* Ni2GeSi (Pmn21): optB88-vdW calculated energy gap 0.00 eV
* MoPt2 (Immm), (010) surface, 3.9 Å film: GGA-PBE calculated energy gap 0.00 eV
* AsGa$_{2}$N (No. 160), (11$\bar{2}$0) surface plane, thickness t = 3.6 Å: r²SCAN calculated energy gap 2.41 eV
* α-GeS: GLLB-SC calculated energy gap 1.88 eV [expt.: band gap 1.59 eV (single crystal, room-temperature absorption)]